First-principles data

HSE06 run on SrSbBiO6 (P312), +3% uniaxial strain along [11-20], other dimensions held finished: theoretical band gap E_g = 3.01 eV
HISS run on tetragonal WV2 (I4/mmm), lattice fixed to that of Nb2W finished: theoretical band gap E_g = 0.00 eV
DSH run on Ba2In2O5 (I-42m) finished: theoretical band gap E_g = 4.27 eV; vs measured: Ba2In2O5 (Ima2): optical gap 2.94 eV (at an unstated temperature, by diffuse reflectance spectroscopy, on a polycrystal)
HSEsol run on TiIrCu (Cmcm), at 7.5 GPa finished: theoretical band gap E_g = 0.00 eV
B1WC run on Bi2O2S (Pnnm) finished: theoretical band gap E_g = 1.60 eV
HSE06 run on rhombohedral GaCuTe2 (R-3m) finished: theoretical band gap E_g = 0.00 eV; vs measured: GaCuTe2 (chalcopyrite, I-42d): band gap 1.23 eV
mTASK run on monoclinic TaNO (C2/m), (100) plane strained biaxially by -1.2% finished: theoretical band gap E_g = 3.18 eV; vs measured: unstrained TaNO (C2/m): optical gap 2.15 eV (roughly, at an unstated temperature)
HSE06 run on monoclinic SnBaO3 (C2/m) finished: theoretical band gap E_g = 3.86 eV; vs measured: SnBaO3 (cubic perovskite, Pm-3m): band gap 2.95 eV (single crystal, optical transmission)
PBEsol run on orthorhombic Bi2Zn2Ba (Fmmm) finished: theoretical band gap E_g = 0.00 eV
LDA run on trigonal PdKCsC2 (P3m1) finished: theoretical band gap E_g = 1.65 eV
HSE12s run on chalcopyrite-type CuPN2 finished: theoretical band gap E_g = 3.60 eV
GW (G0W0 from r2SCAN) run on hexagonal La2O3, sheared by +3.6% between the [0001] and [11-20] axes finished: theoretical band gap E_g = 5.62 eV; vs measured: unstrained La2O3 (P-3m1): band gap 6.0 eV (indirect, approximate)